{"formula": "HfTi2Zn3", "sg": "P-3m1", "xc": "DFT (PBEsol)", "lowest zone-centre optic mode frequency (negative when imaginary) [cm^-1]": 100.1}
{"formula": "MoIr", "sg": "P4/mmm", "xc": "r2SCAN+rVV10", "mean atomic volume [Å^3/atom]": 15, "experiment": "MoIr (Pmma): volume 14.64 Å³/atom (diffraction)"}
{"formula": "Mg2LuAg", "sg": "F-43m", "xc": "SevenNet-l3i5 (machine-learned potential)", "remark": "without LO-TO splitting", "top zone-centre optical mode [cm^-1]": 210}
{"formula": "Li2HgSiSSe3", "sg": "Cm", "xc": "PET-MAD-S 1.6 (machine-learned potential)", "remark": "without LO-TO splitting", "top zone-centre optical mode [cm^-1]": 489}
{"formula": "tantalum arsenide", "sg": "P-62m", "xc": "HSE06 hybrid DFT", "calculated energy gap [eV]": 0.0}
{"formula": "Ta3Al2", "sg": "P4/mbm", "xc": "r2SCAN meta-GGA", "length of lattice vector a [Å]": 6.941, "lattice constant c [Å]": 3.478, "ρ [g/cm3]": 11.83, "⟨dNN⟩ [Å]": 2.583}
{"formula": "TiSi3C4", "sg": "Amm2", "case": "+0.75% axial strain in the [010] direction", "xc": "HSE06 hybrid DFT", "calculated smallest direct gap [eV]": 2.530}
{"formula": "BaBi2B2O7", "sg": "R32", "xc": "AM05", "effective mass of electrons [m_e]": 0.59}
{"formula": "Ag5Cu", "sg": "P-3m1", "xc": "DFT (PBEsol)", "lowest zone-centre optic mode frequency (negative when imaginary) [cm^-1]": 40.58, "basal-plane ρe-ph at 300 K [μΩ-cm]": 2.203, "c-axis electron-phonon resistivity at 300 K [μΩ-cm]": 2.390, "EPC constant λ": 0.164, "mean free path of electrons at 300 K [nm]": 38.51}
{"formula": "BaVSbO6", "sg": "P312", "xc": "r2SCAN meta-GGA", "formation enthalpy [eV atom⁻¹]": -2.4}
{"formula": "SrSnP", "sg": "P4/nmm", "xc": "HSE12s", "remark": "without LO-TO splitting", "top zone-centre optical mode [cm^-1]": 364}
{"formula": "Rh2Ni3", "sg": "Immm", "case": "under biaxial strain of -1% in the (100) plane", "xc": "HSE03", "calculated energy gap [eV]": 0.0}
{"formula": "zinc blende boron phosphide", "case": "+2% axial strain along [110] at fixed cross-section", "xc": "DFT (PBEsol)", "lowest zone-centre optic mode frequency (negative when imaginary) [cm^-1]": 781.9, "average ε∞": 9.359, "long-wavelength refractive index n∞ averaged over polarisation directions": 3.059, "experiment": "unstrained BP (F-43m): refractive index 3.26 (at 514.5 nm, 298 K, Brewster angle); unstrained BP (zinc-blende, F-43m): electronic permittivity 8.2"}
{"formula": "rock salt cadmium sulphide", "case": "under biaxial strain of +1% in the (110) plane", "xc": "rVV10", "remark": "doubtful: the gap is so narrow that the bands may be crossed or inverted", "calculated energy gap [eV]": 0.1, "experiment": "unstrained CdS (hexagonal (greenockite)): band gap 2.42 eV (direct)"}
{"formula": "InSbS", "sg": "P2_1/m", "case": "lattice parameters set to InAsS values", "xc": "r2SCAN meta-GGA", "density of states N(E) averaged over approximately EF ± 0.2 eV [states/eV per atom]": 0.255}
{"formula": "CdZn4S3Te2", "sg": "R3m", "case": "+1.5% (11-20) biaxial strain, out-of-plane dimension fixed", "xc": "r2SCAN meta-GGA", "strain energy per atom [meV atom⁻¹]": 4.698, "half-trace of the in-plane stress tensor (compression negative) [GPa]": 2.001}
{"formula": "Sr3PbSe4", "sg": "Pmmm", "xc": "DFT (PBEsol)", "orientationally averaged effective hole mass (harmonic average) [m_e]": 0.394, "shear modulus (VRH average) [GPa]": 27.89, "E_Hill [GPa]": 69.94, "Hill-averaged Poisson ratio": 0.254, "longitudinal wave speed cL in a polycrystal [km/s]": 3.908}
{"formula": "Al4P3Sb", "sg": "R3m", "xc": "HSE06 hybrid DFT", "calculated energy gap [eV]": 0.7}
{"formula": "NbGa3", "sg": "I4/mmm", "case": "+1.6% uniaxial strain along [001]", "xc": "r2SCAN meta-GGA", "density of states N(E) averaged over approximately EF ± 0.2 eV [states/eV per atom]": 0.143, "free-carrier plasma energy in the ab plane [eV]": 2.088, "mean ρ0 × λ over crystal directions [10⁻¹⁶ Ω m²]": 49.49, "ρλ figure of merit for basal-plane transport [10⁻¹⁶ Ω m²]": 57.40, "ρλ along the c-axis [10⁻¹⁶ Ω m²]": 38.79, "strain energy per atom [meV atom⁻¹]": 3.133}
{"formula": "rhombohedral aluminum carbide", "case": "under biaxial strain of +1% in the (10-10) plane", "xc": "optB88-vdW", "calculated smallest direct gap [eV]": 2.102}
{"formula": "bismuth sulfoiodide", "sg": "P2_1/m", "xc": "HSE06+D3", "lowest zone-centre optic mode frequency (negative when imaginary) [cm^-1]": 41.56}
{"formula": "YSc3O8", "sg": "Cm", "xc": "r2SCAN meta-GGA", "remark": "doubtful", "orientationally averaged effective hole mass (harmonic average) [m_e]": 2.237}
{"formula": "InSn", "sg": "P4/mmm", "case": "+1% uniaxial strain along [100]", "xc": "SevenNet-0 (machine-learned potential)", "strain energy per atom [meV atom⁻¹]": 0.094, "σ_uniaxial (tensile > 0) [GPa]": 0.101}
{"formula": "Nb2AsP", "sg": "Pmc2_1", "xc": "HISS", "calculated energy gap [eV]": 0.0}